Rb2CrF5 (P4/mmm), +4.5% biaxial strain in the (001) plane / DFT-HSE06 / calculated band gap 5.2 eV
ordered Sr0.5Ca0.5SnTe2 (P2/m) / DFT-HSE06 / calculated band gap 1.6 eV
BaPbSO6 (P312) / DFT-HSE06 / calculated band gap 3.1 eV
ordered Sn1.5GeSi0.5N4 (R3m), at 1.5 GPa / HSE12 / calculated band gap 2.4 eV
LaIn2SbTe6 (Pm) / DFT (LDA) / calculated band gap 0.7 eV
R-phase bismuth iron oxide, +1% biaxial strain in the (10-10) plane / DSH / calculated band gap 4.4 eV
LuScAu2O6 (P2/m), +4.5% biaxial strain in the (100) plane, other dimensions held / HISS / calculated band gap 2.2 eV
Ni6Ge2Si (P-6) / HSEsol (remark: doubtful: it relaxed to a cell whose proportions differ from the given one's by over 8%) / calculated band gap 0.0 eV
LuZr2N3 (I4/mmm) / DFT-HSE06 / calculated band gap 0.0 eV
PbB2SO2F2 (Cm) / DD-PBE0+SOC / calculated band gap 4.1 eV
Ca2IrNi (R3m), on the lattice of Sr2IrNi / r²SCAN+D3(BJ) / calculated band gap 0.0 eV
HfTiMoCu (Imm2) / AM05 / calculated band gap 0.0 eV
CdZn3Se4 (R3m) / GW (G₀W₀@r²SCAN) / calculated band gap 2.0 eV [lab value: CdZn3Se4 (alloy, F-43m): band gap 2.46 eV (film, 15 K, photoluminescence)]
Zn4SSe3 (I-42m), +1% uniaxial strain along [001] / DFT-HSE06 / calculated band gap 2.6 eV
TlLaHgBr6 (P312), at 1 GPa / HSEsol / calculated band gap 2.7 eV
Hf2N2S (P-3m1), +1.5% uniaxial strain along [0001] / AM05 / calculated band gap 0.8 eV
Hg2GeTe4 (I-4), +1.12% shear strain between [001] and [100] / DFT-HSE06 / calculated band gap 0.8 eV [lab value: unstrained Hg2GeTe4 (I-4): band gap 0.4 eV (polycrystal, Goldsmid-Sharp estimate from the measured Seebeck maximum)]
NaBiHf2O6 (Imm2) / AM05 / calculated band gap 3.1 eV
LaZrNi2Ge2 (P-3m1) / DFT-PBEsol / calculated band gap 0.0 eV
Ir2PdGa3 (P4/mmm), +3% shear strain between [100] and [001] / DFT-HSE06 / calculated band gap 0.0 eV
RbInTe2 (I4/mcm) / M05-2X / calculated band gap 4.3 eV
CaZnGa4O8 (F-43m) / DFT-r2SCAN / calculated band gap 3.1 eV
NbNiCuAl (P-6m2) / DFT-r2SCAN / calculated band gap 0.0 eV
Sr4HfPbO8 (P2/m), +2.25% shear strain between [001] and [010] / GW (G₀W₀@PBEsol) / calculated band gap 3.1 eV